r²SCAN run on N7Sc4Y3 [R3m, no. 160] finished: computed energy band gap = 0.4 eV
PBEsol run on AgAl2Cu [Cm, no. 8] finished: computed energy band gap = 0.0 eV
r2SCAN+D3(BJ) run on HfPtSe3Te [P3m1, no. 156] (remark: doubtful: the gap is so narrow that the bands may be crossed or inverted) finished: computed energy band gap = 0.1 eV
HSE12s+SOC run on AlGeSb [P-3m1], on the lattice of GaGeSb finished: computed energy band gap = 0.0 eV
M08-SO run on delafossite AgInO2, -1.6% biaxial strain in the (11-20) plane finished: computed energy band gap = 4.5 eV [experiment: unstrained AgInO2 (α, delafossite, R-3m): band gap 1.92 eV]
r²SCAN run on Nb2Pt [I4/mcm, no. 140], +1.6% biaxial strain in the (001) plane finished: computed energy band gap = 0.0 eV [experiment: unstrained Nb2Pt (P42/mnm): band gap 0 eV (a metal, no gap)]
HSE06 run on alpha-NbPd3, +5.4% shear strain between [110] and [001] finished: computed energy band gap = 0.0 eV
PBEsol run on GaN, -2.4% uniaxial strain along [1-100] finished: computed energy band gap = 1.8 eV [experiment: unstrained GaN (wurtzite, P63mc): band gap 3.42 eV (300 K)]
HISS run on AuSn2 [R-3m, no. 166], +2.25% shear strain between [11-20] and [0001] (remark: doubtful: it relaxed to a cell whose proportions differ from the given one's by over 8%) finished: computed energy band gap = 0.0 eV [experiment: unstrained AuSn2 (Pbca): band gap 0 eV (a metal, no gap)]
r2SCAN50 run on tetragonal PdO [P42/mmc] finished: computed energy band gap = 5.0 eV [experiment: optical gap 0.6 eV (298 K, diffuse reflectance)]
M06 run on AlCdGaSe3Te [P1, no. 1] finished: computed energy band gap = 3.0 eV
GFN1-xTB (tight binding) run on C4Si3Ti [P3m1, no. 156], +0.8% uniaxial strain along [1-100] finished: computed energy band gap = 0.5 eV
HSE06 run on AsNbS [Immm, no. 71], -1.5% uniaxial strain along [001] finished: computed energy band gap = 0.0 eV
revPBE0 run on AgBiK2Rb3Sb [R3m, no. 160] finished: computed energy band gap = 1.5 eV
HSE06 run on tetragonal LaO4V, +3% uniaxial strain along [001], other dimensions held finished: computed energy band gap = 4.4 eV [experiment: unstrained LaO4V (monoclinic monazite, P21/c): band gap 3.5 eV (powder)]
HSE06 run on KTlCu4Nb2S8 [Pm] finished: computed energy band gap = 2.5 eV